Computed values

GaAlP₂ (space group #160), temperature: 300, grain: 20 | Boltzmann equation in PET-MAD, on a structure that the potential relaxed and DFT didn't | MLIP-BTE ⟨κ_lat⟩ at 300 K: 51.65 W/mK | κph at 300 K along the most thermally conductive direction, from the BTE using a machine learning potential (MLP): 55.78 W/mK | lattice contribution to the thermal conductivity at 300 K, minimized over direction (Boltzmann equation, ML interatomic potential): 43.38 W/mK | highest-to-lowest directional ratio of lattice thermal conductivity κl at 300 K obtained by solving the BTE with a machine learning potential (MLP): 1.29 | directionally averaged lattice thermal conductivity κL of the isotopically pure crystal at 300 K from the phonon BTE with an ML potential: 52.80 W/mK | average fractional linewidth Γ/ω at T = 300 K from the phonon BTE with an ML potential: 0.54 %
Th₂Ni₂InBi (space group #122) | r²SCAN | average volume per atom: 24.1 A^3/atom
Mg₄VO₅(112) surface (space group #139) | r2SCAN+U (remark: may be polar) | surface energy per unit area: 1.45 J m-2
DyPtAl (space group Pnma), (100) surface | r²SCAN | WF: 2.81 eV
rhombohedral mercury titanate (space group #161) | r²SCAN | high-frequency dielectric constant ε∞: 6.97 | lowest Γ-point optical vibrational wavenumber: 65 cm⁻¹ | max. Gamma-point phonon frequency (incl. LO/TO splitting): 769 cm⁻¹
chromium sesquioxide (space group #71) | r2SCAN+U | average volume per atom: 10.2 A^3/atom [observed: Cr2O3 (R-3c): volume 9.66 Å³/atom (diffraction)]
Zr₂GaN (space group #194) | r2SCAN, from the Fermi surface | average Drude plasma frequency: 3.93 eV
Ag₂InAlTe₄ (space group #82) | r2SCAN+rVV10 | shear modulus G: 15 GPa | elastic modulus (E): 41 GPa
NaRuO₂(001) surface (space group #12) | r²SCAN | surface energy per unit area: 1.21 J m-2
K₆NaCaSc(CN₂)₆ (space group #10) | Boltzmann equation in the hybrid HSE06 | relative weight of the Wigner coherence term in κ_lat at 300 K (BTE with the HSE06 hybrid functional): 44.87 % | lattice thermal conductivity anisotropy ratio κ_max/κ_min at 300 K (BTE, HSE06): 1.57 | lattice thermal conductivity along the least conductive direction at 300 K (BTE, HSE06): 0.87 W/mK | HSE06-BTE average phonon linewidth normalized by frequency at 300 K: 6.20 % | orientation-averaged phonon thermal conductivity at 300 K calculated with the HSE06 hybrid functional: 1.12 W/mK
AgBeAuSiTe₄ (space group #82) | HSE | calculated Eg: 1.28 eV
FeSbO4 (space group Cmmm), temperature: 300 | r2SCAN+U (remark: without scattering by spins) | largest principal value of the r2SCAN+U BTE lattice thermal conductivity tensor at 300 K: 41.83 W/mK | average κL at 300 K without isotope scattering (r2SCAN+U, phonon BTE): 29.40 W/mK | BTE-calculated LTC along the a axis at 300 K using r2SCAN+U: 18.18 W/mK | r2SCAN+U phonon thermal conductivity in the b direction at 300 K from the Boltzmann transport equation: 27.54 W/mK | lattice thermal conductivity along the c axis at 300 K (BTE, r2SCAN+U): 41.83 W/mK
CaCu2Ga (space group Pna21), (310) surface | r²SCAN | surface energy per unit area: 1.13 J m-2
TlAgBi₂Se₄ (space group #166), temperature: 600, bands: hse06, carriers: electrons, doping: 19 | r2SCAN's bands fitted to HSE06's (with spin-orbit coupling) | bandgap of the input band structure (HSE06 with SOC): 0.34 eV
KCuCl4 (space group I4/mcm), temperature: 300, bands: hse06, doping: 19 | Boltzmann transport at a constant relaxation time (r2SCAN's bands fitted to HSE06's, with spin-orbit coupling) | Seebeck coefficient at 300 K and a hole concentration of 10¹⁹ cm⁻³ in the constant relaxation time approximation: 532 uV/K | hole conductivity effective mass at 300 K and a carrier concentration of 10¹⁹ cm⁻³: 4.81 m_e | Fermi surface complexity factor at a hole concentration of 10¹⁹ cm⁻³ and 300 K: 1.5 | p-type PF_max (300 K, τ = 10 fs): 11.6 μW/(cm K²) | best-axis power factor S²σ at optimal hole doping at 300 K for a relaxation time of 10 fs: 12.3 μW/(cm K²) | ratio of the maximum p-type power factor along the best axis to the worst-axis power factor at the same carrier concentration and 300 K: 1.1
disodium disilicate (space group #14) | r²SCAN | shear modulus G: 37 GPa | elastic modulus (E): 88 GPa [observed: Na2Si2O5 (amorphous): shear modulus 22.9 GPa, Young's modulus 60.3 GPa]